Simulation summary

With PET-OMat-S (machine-learned potential), we obtain for TaFePtPd (I-4m2) (remark: without LO-TO splitting) a highest Γ-point phonon frequency of 187 cm⁻¹.

Calculations on ZrTi2CuIn2 (I4/mmm) with r2SCAN+SOC yield a density of states within about 0.4 eV of the Fermi energy of 0.885 states/eV per atom.

Calculations on KLiTe (P4/nmm) with TPSS yield a formation energy from the elements of -1.14 eV atom⁻¹.

With r²SCAN, we obtain for Li4TiSnN4 (C2/m) a mass density of 4.427 g/cc, an average distance from each atom to its closest neighbor of 2.023 angstrom, an a of 12.06 angstrom, a b lattice parameter of 3.146 angstrom, a unit-cell edge length c of 5.527 angstrom and a lattice angle β of the conventional cell of 116.4 degrees.

With LDA, we obtain for Pb4SnTe5 (C2/m) an atomic volume of 31.8 Å³/atom.

Calculations on Ta2Cu (P2_1/m) with GGA-PBEsol yield a density of states within about 0.2 eV of the Fermi energy of 0.938 states/eV per atom, a G_VRH of 52.87 GPa, an isotropic Young's modulus in the Voigt–Reuss–Hill (VRH) scheme of 145.3 GPa, a Poisson's ratio (Voigt–Reuss–Hill average) of 0.375, a longitudinal wave velocity of the polycrystalline aggregate of 4.182 km/s and a transverse elastic wave velocity in the polycrystal of 1.873 km/s.

As measured, NbNO (P21/c) has an optical gap of 2.1 eV (at an unstated temperature, on a film). Calculations on baddeleyite-type NbNO (+0.5% biaxial strain in the (010) plane) with DSH yield a theoretical min. direct gap of 3.137 eV.

Calculations on ordered MgS0.5Te0.5 (R3m) with GGA-PBEsol yield a relative total energy (P3m1 phase taken as zero) of 7.83 meV per atom.

With r²SCAN, we obtain for W2Mo (Cmcm) an atomic volume of 15.8 Å³/atom.

Calculations on Cs2AuCl (Cmcm) with r²SCAN yield a formation energy from the elements of -1.30 eV atom⁻¹.

Calculations on SrInGaSnO6 (R3) with DD-PBE0 yield a theoretical energy band gap of 3.97 eV.

Calculations on GaBNAs (P-6m2) (+1% biaxial strain in the (0001) plane, other dimensions held) with HSE06+D3(BJ) yield a theoretical energy band gap of 0.44 eV.

Calculations on BeAl2SiN4 (I-42m) with PET-OMat-S (machine-learned potential) (remark: without LO-TO splitting) yield a highest Γ-point phonon frequency of 790 cm⁻¹.

With HSE06, we obtain for BaSnF6 (R-3m) an atomic volume of 15.5 Å³/atom.

With GGA-PBEsol, we obtain for RuPtAl2 (Pmmm) a density of states within about 0.2 eV of the Fermi energy of 0.220 states/eV per atom, a mean magnitude of the group velocity on the Fermi surface of 7.475 10⁵ m/s, a G_VRH of 99.19 GPa, an isotropic Young's modulus in the Voigt–Reuss–Hill (VRH) scheme of 257.8 GPa, an isotropically averaged Drude plasma energy of 5.135 eV and an unscreened plasma energy in the basal plane of 5.370 eV.

With r²SCAN, we obtain for Ga2SeSTe (Cc) a highest zone-center phonon frequency of the computed cell of 354.4 cm⁻¹ and a Ga2Se2Te–Ga2S2Te mixing energy (I41md endmembers as reference) of 0.596 meV per atom.